Calculated properties

According to r2SCAN+rVV10, YGa2AlN4 in Pm has an electron band mass of 0.22 mₑ.

According to PBE0@PBE, an atomically thin sheet of Zr₂Se₃S (in-plane strain: +3%, biaxial) (remark: doubtful) has an ionization energy of 6.75 eV.

According to PBEsol, Al₂CuAg in Fm3̄m has an atomic volume of 14.5 Å³/atom.

According to MACE-MPA-0 (machine-learned potential), SnTiCaSrO₆ in Pmmm has an atomic volume of 12.8 Å³/atom.

According to LDA, AlAg₆As in Pmm2 has a ΔH_f of -0.02 eV atom⁻¹.

At the rSCAN level, an atomically thin sheet of TiS₂ shows an ionization energy of 6.15 eV.

According to GLLB-SC, TiZnTl₂S₄ in C2/m has a harmonic mean of the directional hole effective masses of 0.630 mₑ.

According to PBEsol, fcc Ag has a mean carrier speed at the Fermi energy of 14.15 10⁵ m/s, a VRH shear modulus G of 35.71 GPa, a Hill Young's modulus E_H of 97.43 GPa, an elastic modulus C11 of 144.8 GPa, an elastic modulus C12 of 106.8 GPa and an elastic modulus C44 of 54.44 GPa. As measured, Ag (Fm-3m) has a shear modulus of 28 GPa (approximate), a Young's modulus of 75.8 GPa (fcc, average), a C11 of 119 GPa (single crystal), a C12 of 93.67 GPa (300 K, adiabatic) and a C44 of 44 GPa (fcc, single crystal).